Calculated properties

| Crystal | Symmetry | System | Theory | Volume per atom [Å³/atom] | experiment |
|---|---|---|---|---|---|
| SnS (tin monosulfide) | Ama2 | - | vdW-DF3-opt2 | 24.1 | SnS (Pnma): volume = 24.54 Å³/atom (diffraction) |
| NeP$_2$ | P6$_3$/mmc | - | r2SCAN+D4 | 22.7 | - |
| Pr$_2$CoScO$_6$ | P2$_1$/c | - | r2SCAN meta-GGA | 11.9 | - |
| BaNiO2 | Cmcm, no. 63 | - | r2SCAN meta-GGA | 15.7 | volume = 15.58 Å³/atom (diffraction) |
| TlCoO$_2$ | P2$_1$/m | - | r2SCAN+U | 15.0 | - |
| RbTaO2(OH)2 | P31m | - | DFT (PBEsol) | 11.9 | - |
| chalcopyrite zinc tin phosphide | - | - | HSE06 hybrid DFT | 22.8 | - |
| Li$_2$Mo$_3$Ir$_{15}$ | P2/m | - | r2SCAN meta-GGA | 14.1 | - |
| KCu2Hg4 | P4/mmm | - | r2SCAN+rVV10 | 23.8 | - |
| Y2PoS | R-3m | - | r2SCAN+rVV10 | 25.7 | - |
| AlB2-type yttrium diboride | P6/mmm | - | r2SCAN meta-GGA | 12.2 | volume = 12.12 Å³/atom (diffraction) |
| LiPd$_2$H | I4/mmm | - | r2SCAN meta-GGA | 10.9 | - |
| Rb$_2$RhInH$_6$ | Fm-3m | - | HSE06 hybrid DFT | 15.1 | - |
| Y5PdTe4 | R-3m | - | r2SCAN meta-GGA | 28.6 | - |
| Nd$_2$CoGaO$_6$ | R-3 | spin-restricted | r2SCAN+U | 11.1 | - |
| NaAlSiO$_4$ | I-4 | - | DFT (PBEsol) | 13.3 | NaAlSiO4 (P32): volume = 13.44 Å³/atom (300 K, diffraction) |
| MgZrNi2Bi2 | Pmn21 | - | r2SCAN+rVV10 | 19.8 | - |
| Li$_6$CaCd$_2$O$_6$ | R-3 | - | r2SCAN meta-GGA | 10.2 | - |
| NaVTeO6 | P3 | - | r2SCAN+rVV10 | 12.3 | - |
| Nb$_2$CoGa$_8$ | P4/mmm | - | DFT-LDA | 14.8 | - |
| PbGeS$_3$ | P2$_1$/c | - | r2SCAN meta-GGA | 27.2 | - |
| PbAl$_2$S$_4$ | I-4 | - | r2SCAN+rVV10 | 23.6 | - |
| Na13C4F12 | P4/mmm | - | r2SCAN meta-GGA | 14.0 | - |
| Na$_2$HfSe$_3$ | P-31m | - | r2SCAN+rVV10 | 23.5 | - |